First-principles data

crystal & space group & case & method & remark & highest Γ-point phonon frequency [cm^-1] & measured \\
\hline
tetragonal AlBAs2 & P-4m2, No. 115 & (001) biaxial strain, ε = +1% & GGA-PBEsol & without LO-TO splitting & 596 & - \\
trigonal MgZn2S3 & P3m1, No. 156 & at the lattice parameters of MgCd2S3 & GGA-PBEsol & without LO-TO splitting & 323 & - \\
Ta3Au2 & I4/mmm & - & r²SCAN & without LO-TO splitting & 183 & - \\
tetragonal MgYScCo2 & I-4m2, No. 119 & - & HSE06 & without LO-TO splitting & 340 & - \\
monoclinic CaZrHf2O7 & C2, No. 5 & (001) biaxial strain, ε = +2% & r²SCAN & without LO-TO splitting & 824 & - \\
tetragonal AlGe2Sb & I-42d, No. 122 & (001) biaxial strain, ε = +0.8% & GGA-PBEsol & without LO-TO splitting & 357 & - \\
tetragonal LuIrSi3 & I4mm, No. 107 & - & GGA-PBEsol & without LO-TO splitting & 446 & - \\
monoclinic CaNb2O6 & C2/m, No. 12 & - & GGA-PBEsol & without LO-TO splitting & 850 & CaNb2O6 (Pbcn): highest zone-centre phonon 904 cm⁻¹ (powder, FT-Raman at room temperature) \\
α-Si3N4 & - & (11-20) biaxial strain, ε = +1.5% & GGA-PBEsol & without LO-TO splitting & 993 & unstrained Si3N4 (P31c): highest zone-centre phonon 1034 cm⁻¹ (powder, Raman spectroscopy at room temperature) \\
rhombohedral Ag3AuSe2 & R-3c, No. 167 & - & r²SCAN & without LO-TO splitting & 231 & - \\
tetragonal MnCu2Ga & P4/mmm, No. 123 & - & SevenNet-0 (machine-learned potential) & not the ground state; without LO-TO splitting & 217 & - \\
tetragonal MoPt2Co & P4/mmm, No. 123 & - & HSE06 & doubtful: differences from other cells or methods may come from unequal k-meshes, smearings or other settings; without LO-TO splitting & 243 & - \\
rhombohedral In6GaSb2As5 & R3m, No. 160 & - & PET-OMAD-S (machine-learned potential) & without LO-TO splitting & 237 & - \\
L12 PtAu3 & Pm-3m & - & LDA & without LO-TO splitting & 169 & - \\
monoclinic YP5 & P21/m, No. 11 & - & GGA-PBEsol & without LO-TO splitting & 494 & - \\
monoclinic Nb4Ge3Sn & Pm, No. 6 & - & r²SCAN & without LO-TO splitting & 281 & - \\
cubic ScRhNiZn & F-43m, No. 216 & - & GGA-PBEsol & without LO-TO splitting & 256 & - \\
tetragonal LaPtGe3 & I4mm, No. 107 & uniaxially strained by -1.5% along [001] & GGA-PBEsol & without LO-TO splitting & 243 & - \\
cubic Ni3SnN & Pm-3m, No. 221 & - & GGA-PBEsol & without LO-TO splitting & 507 & - \\
monoclinic YScInN3 & P2/m, No. 10 & - & MACE-MPA-0 (machine-learned potential) & without LO-TO splitting & 564 & - \\
CsGaTe2 & C2/c & on the lattice of CsGaSe2 & GGA-PBEsol & without LO-TO splitting & 241 & - \\
orthorhombic AgGaSTe & I212121, No. 24 & - & PET-MAD-S 1.6 (machine-learned potential) & without LO-TO splitting & 312 & - \\
orthorhombic LaYCu2In6 & Amm2, No. 38 & - & r²SCAN & without LO-TO splitting & 232 & - \\
orthorhombic SiS2 & Pnnm, No. 58 & - & GGA-PBEsol & without LO-TO splitting & 510 & SiS2 (bulk chain structure of edge-sharing tetrahedra, Ibam): highest zone-centre phonon 630 cm⁻¹ (Raman) \\
cubic TiNi2Si & Fm-3m, No. 225 & - & HSE06 & without LO-TO splitting & 311 & - \\
cubic TiMnIrSn & F-43m, No. 216 & - & r²SCAN & without LO-TO splitting & 246 & - \\
In5PAs2Sb2 & Imm2 & - & r²SCAN & without LO-TO splitting & 307 & - \\
trigonal Ag2SnH6 & P-3m1, No. 164 & - & GGA-PBEsol & without LO-TO splitting & 1699 & - \\
rhombohedral Ca3Sb2S4Te2 & R-3m, No. 166 & - & HSE06+D3(BJ) & without LO-TO splitting & 332 & - \\
α-quartz GeO2 & P3121 & - & r²SCAN & without LO-TO splitting & 944 & highest zone-centre phonon 960 cm⁻¹ (Raman) \\
trigonal Be2PbS3 & P-3m1, No. 164 & - & GGA-PBEsol & without LO-TO splitting & 464 & - \\
trigonal RbPbTlBr6 & P312, No. 149 & - & PET-OMAD-S (machine-learned potential) & without LO-TO splitting & 144 & - \\